Crystal & Space group & System & Functional & Volume [Å³ per atom] & experiment \\
\hline
lithium niobite (LiNbO$_{2}$) & - & -0.5% biaxial strain in the (0001) plane & WC & 9.4 & unstrained LiNbO2 (P63/mmc): volume 9.66 Å³/atom (diffraction) \\
LaPt$_{2}$Si & R-3m, #166 & - & GGA-PBEsol & 19.9 & - \\
ordered ZnS$_{0.5}$Se$_{0.5}$ & P3m1, #156 & - & GGA-PBE & 22.0 & - \\
RuNi & R-3m & +3% biaxial strain in the (0001) plane & optB88-vdW & 13.1 & - \\
ordered Ga$_{0.5}$Al$_{0.5}$P & R3m, #160 & - & GFN1-xTB (tight binding) & 21.9 & - \\
NaLiTaNbO$_{6}$ & R3, #146 & +0.75% biaxial strain in the (0001) plane & GGA-PBEsol & 11.5 & - \\
Hf$_{4}$ZrCN$_{4}$ & R3m, #160 & - & GGA-PBE & 11.9 & - \\
Hg$_{3}$Sn$_{2}$Se$_{2}$Te$_{3}$ & I4mm, #107 & at 2 GPa & r²SCAN & 27.0 & - \\
MoPb2 & P6222 & - & GGA-PBE & 22.6 & - \\
WMoSe$_{3}$Te & P3m1, #156 & -0.75% uniaxial strain along [11-20] & rev-vdW-DF2 & 21.6 & - \\
aluminum antimonide & - & +1.5% uniaxial strain along [001] & GGA-PBEsol & 29.3 & unstrained AlSb (F-43m): volume 28.86 Å³/atom (diffraction) \\
rutile titanium dioxide & P4$_{2}$/mnm, #136 & +1.2% biaxial strain in the (100) plane & GGA-PBE & 10.8 & unstrained TiO2 (P42/mnm): volume 10.40 Å³/atom (diffraction) \\
Gd12Co6Sn & Im-3 & - & PBE+U & 25.0 & - \\
KSrCO$_{3}$F & P-6m2, #187 & +2% biaxial strain in the (0001) plane & GGA-PBE & 17.3 & unstrained KSrCO3F (P-6m2): volume 16.07 Å³/atom (293 K, diffraction) \\
Ga$_{2}$SSe$_{2}$ & P3m1, #156 & at 3 GPa & PBE+D3(BJ) & 19.5 & - \\
Hf$_{2}$ZrTiO$_{8}$ & Cmmm, #65 & - & r²SCAN & 12.0 & - \\
InGaO$_{3}$ & Cm, #8 & -1.5% biaxial strain in the (100) plane & PET-OMAD-S (machine-learned potential) & 11.9 & unstrained InGaO3 (P63/mmc): volume 11.42 Å³/atom (diffraction) \\
anatase-type zirconia & - & - & r²SCAN & 14.4 & ZrO2 (P21/c): volume 11.72 Å³/atom (diffraction) \\
ordered W$_{0.75}$Mo$_{0.25}$O$_{3}$ & Pmm2, #25 & - & r²SCAN & 14.0 & - \\
L12 InPt$_{3}$ & - & - & revPBE & 17.0 & volume 15.86 Å³/atom (diffraction) \\
Ti$_{2}$TaNbN$_{4}$ & P2/m, #10 & at 4 GPa & PET-OMAD-S (machine-learned potential) & 9.8 & - \\
La$_{2}$PbSnO$_{6}$ & R-3, #148 & - & LDA & 15.3 & - \\
ordered SnS$_{1.5}$Se$_{0.5}$ & Pmc2$_{1}$, #26 & +2.4% uniaxial strain along [010] & SevenNet-l3i5+D3(BJ) (machine-learned potential) & 24.1 & - \\
K$_{4}$SbNiO$_{5}$ & Cm, #8 & - & PBE+U & 23.1 & - \\